Crystal  Symmetry  Case  Method  Remark  Result  expt.
face-centered cubic rhodium metal  -  -  DFT-r2SCAN  -  density of states within about 0.2 eV of the Fermi energy 1.248 states/eV per atom; Fermi velocity averaged over the Fermi surface 6.342 10⁵ m/s; Hill shear modulus 161.3 GPa; Hill-averaged Young's modulus 406.4 GPa; elastic constant C11 444.2 GPa; elastic constant C12 200.1 GPa  shear modulus = 150 GPa (fcc, 293 K), Young's modulus = 386 GPa (293 K, 99% purity), C11 = 412.6 GPa (single crystal, 300 K), C12 = 194 GPa (fcc, 300 K)
TiHfGe2Si2  F222  -3% uniaxial strain along [100]  DFT-r2SCAN  -  density of states within about 0.2 eV of the Fermi energy 0.326 states/eV per atom  -
NiPd2RuSi4  Pm  +2.4% uniaxial strain along [100]  DFT-PBE  -  density of states within about 0.2 eV of the Fermi energy 0.234 states/eV per atom; strain energy 3.857 meV per atom; σ (uniaxial, tension positive) 3.791 GPa  -
C15 Mn2Zr  Fd-3m  -  DFT-PBEsol  -  density of states within about 0.2 eV of the Fermi energy 1.093 states/eV per atom; spin polarization ratio near the Fermi energy 35.83 %; Hill shear modulus 48.47 GPa; Hill-averaged Young's modulus 134.6 GPa; elastic constant C11 269.3 GPa; elastic constant C12 165.5 GPa  -
PtPdAuCd  P2/m  -  SCAN  -  density of states within about 0.2 eV of the Fermi energy 0.468 states/eV per atom; Fermi velocity averaged over the Fermi surface 6.121 10⁵ m/s  -
AgInTe2  P-42_1m  -  DFT-PBE  doubtful  density of states within about 0.2 eV of the Fermi energy 0.274 states/eV per atom  -
FeBC  P6_3mc  -  DFT-PBE  -  density of states within about 0.2 eV of the Fermi energy 0.427 states/eV per atom; spin polarization ratio near the Fermi energy -26.48 %; maximum local spin moment 2.523 μ_B  -
VTiCN  R3m  on the lattice of TiNbCN  LAK  -  density of states within about 0.2 eV of the Fermi energy 0.476 states/eV per atom; Fermi velocity averaged over the Fermi surface 3.841 10⁵ m/s  -